First-principles data

formula  space group  case  method  remark  result  experiment
CrCu2Pd  P4/mmm, tetragonal  -  DFT-PBEsol  -  lowest zone-center optical phonon frequency (negative if imaginary) 148.6 cm⁻¹  -
CoCuSr2  R3m, rhombohedral  -  MACE-MPA-0 (machine-learned potential)  -  bulk elastic modulus 23 GPa  -
Fe5Hf  F-43m, cubic  at 2.5 GPa  PET-OMat-S (machine-learned potential)  without LO-TO splitting  maximum zone-center phonon frequency (no LO-TO splitting) 398 cm⁻¹  -
AsMg2Rb2Sb  P4mm, tetragonal  -  DFT-PBEsol  -  bulk elastic modulus 24 GPa  -
Ir7Mo  Fm-3m, cubic  -  DFT-HSE06  -  bulk elastic modulus 390 GPa  -
ordered Mg0.5Zn0.5Se  R3m, rhombohedral  -  DFT-PBEsol  without LO-TO splitting  maximum zone-center phonon frequency (no LO-TO splitting) 294 cm⁻¹  -
GePdS4  P2/m, monoclinic  -  r2SCAN+rVV10  -  volume per atom 19.7 Å³/atom  -
HgRb2Te  Fm-3m, cubic  -  DFT (LDA)  -  calculated direct gap E_g,dir 1.942 eV  -
ZrNbV4  F-43m  -  DFT-r2SCAN  -  volume per atom 15.7 Å³/atom  -
ordered Mg0.75Hg0.25O  C2/m, monoclinic  -  DFT (LDA)  -  volume per atom 10.4 Å³/atom  -
Hf2TiSe3S3  P1  -  vdW-DF2  doubtful  CBM effective mass 0.85 m_e  -
PtW  Amm2, orthorhombic  -  MACE-MPA-0 (machine-learned potential)  -  volume per atom 15.5 Å³/atom  -
Hf2SSeSn2  P4mm, tetragonal  -  N12  -  bulk elastic modulus 113 GPa  -
BiO12Y6  R-3, rhombohedral  -1.5% biaxial strain in the (11-20) plane  DFT-PBEsol  -  density of states within about 0.4 eV of the Fermi energy 0.556 states/eV per atom; strain energy 4.719 meV atom⁻¹; mean biaxial stress (tension positive) -3.771 GPa  -
ordered Mg0.5Zn0.5O  P-6m2, hexagonal  +3% biaxial strain in the (10-10) plane  DFT (LDA)  -  calculated direct gap E_g,dir 1.841 eV  Mg0.5Zn0.5O (alloy, P63mc): band gap = 4.5 eV (film)
Br5Cs2ITh  I4mm, tetragonal  +1.6% uniaxial strain along [100]  DFT-r2SCAN  without LO-TO splitting  maximum zone-center phonon frequency (no LO-TO splitting) 187 cm⁻¹  -
SrZn3Al  I4mm  -  DFT-r2SCAN  -  ρ_0λ along c 12.16 10⁻¹⁶ Ω m²  -
GeLi2S3  Cc, monoclinic  -  MACE-MPA-0 (machine-learned potential)  -  volume per atom 20.8 Å³/atom  -
HfScZr2  P4/mmm, tetragonal  -  DFT-PBEsol  -  orientationally averaged ρλ figure of merit 7.954 10⁻¹⁶ Ω m²; ρ_0λ within the basal plane 7.698 10⁻¹⁶ Ω m²; ρ_0λ along c 8.521 10⁻¹⁶ Ω m²; ν_VRH 0.299; polycrystalline longitudinal sound velocity 4.342 km s⁻¹; transverse sound velocity v_t of the polycrystalline aggregate 2.327 km s⁻¹  -
GaMgTiZn  Pmmm, orthorhombic  -  PBEsol+DMFT  -  calculated E_gap 0.00 eV  -
Ge2S5Y2  P-3m1, trigonal  -  DFT (LDA)  -  CBM effective mass 0.30 m_e  -
NaPS2  C2/c, monoclinic  -  DFT-HSE06  -  calculated direct gap E_g,dir 2.217 eV  -
MgGe2  R-3m  -  SevenNet-0 (machine-learned potential)  -  volume per atom 21.4 Å³/atom  -
CaHfPt2  P4/mmm, tetragonal  -  DFT-HSE06  -  heat of formation -1.10 eV per atom  -